[DFT (PBEsol)] Ba₂ErTaO₆ in Fm-3m, cubic: crystal density = 8.092 g/cm³, avg. NN distance rNN = 2.206 Å, lattice parameter a = 8.387 Å, average Ta-site bond length (6 nearest neighbors) = 1.989 Å; vs experimental value: a = 8.424 Å (experimental value quoted from Doi and Hinatsu)
[DFT (PBEsol)] LaCu₂Sn₃ in P6/mmm, hexagonal: crystal density = 7.817 g/cm³, avg. NN distance rNN = 2.839 Å, lattice parameter a = 6.100 Å, unit-cell parameter c = 4.101 Å, average Sn-site bond length (8 nearest neighbors) = 2.876 Å
[hybrid DFT (HSE06)] MgCd3O4 in P-43m, -1.5% uniaxial strain along [110]: crystal density = 5.886 g/cm³, avg. NN distance rNN = 2.062 Å, minimum first-shell distance around O = 1.983 Å, maximum distance from O to its first-shell neighbors = 2.193 Å, ⟨ε⊥⟩ = 0.564 %
[DFT (r2SCAN)] PtAl₆ in C2/m, monoclinic: crystal density = 5.498 g/cm³, avg. NN distance rNN = 2.702 Å, lattice parameter a = 9.085 Å, unit cell dimension b = 2.892 Å, unit-cell parameter c = 8.240 Å, β (conventional cell) = 95.25 °
[DFT (PBEsol)] TaGeAs in P3₂12, trigonal: crystal density = 11.29 g/cm³, avg. NN distance rNN = 2.679 Å, lattice parameter a = 4.957 Å, unit-cell parameter c = 6.812 Å, avg. distance from Ge to its 10 NNs = 2.789 Å, avg. distance from As to its 10 NNs = 2.791 Å
[DFT (r2SCAN)] LaIrC₂ in Cmcm, orthorhombic: crystal density = 10.18 g/cm³, avg. NN distance rNN = 1.903 Å, lattice parameter a = 4.284 Å, unit cell dimension b = 9.996 Å, unit-cell parameter c = 5.412 Å, average Ir-site bond length (4 nearest neighbors) = 2.136 Å
[DFT (PBEsol)] AgAs3O6 in P2/m: crystal density = 5.395 g/cm³, avg. NN distance rNN = 1.971 Å, lattice parameter a = 3.995 Å, unit cell dimension b = 5.154 Å, unit-cell parameter c = 6.503 Å, β (conventional cell) = 99.83 °
[DFT (r2SCAN)] Cu₂ZnPbTe₄ in I-42m, tetragonal: crystal density = 6.404 g/cm³, avg. NN distance rNN = 2.631 Å, lattice parameter a = 6.194 Å, unit-cell parameter c = 12.30 Å, average Pb-site bond length (4 nearest neighbors) = 2.927 Å